YbPd (Pm-3m): calculated and measured properties

Band gap. Calculations give 0.00 eV with r²SCAN and 0.00 eV with r2SCAN+rVV10. Experiment gives 0 eV (CsCl-type, a metal, no gap).

Volume. Calculations give 20.39 Å³/atom with r2SCAN+rVV10 and 20.81 Å³/atom with r²SCAN. In the lab it is 20.48 Å³/atom (diffraction) and 20.35 Å³/atom (diffraction).

Lattice constant a. Calculations give 3.464 Å with r²SCAN. Experiment gives 3.44 Å (diffraction), 3.447 Å (diffraction) and 3.446 Å (polycrystal, 295 K).

Formation energy. Calculations give -0.826 eV/atom with r²SCAN and -0.832 eV/atom with r2SCAN+rVV10. Experiment gives -132 kJ/mol, or -0.684 eV/atom (formation enthalpy, Knudsen effusion mass loss and mass spectrometry).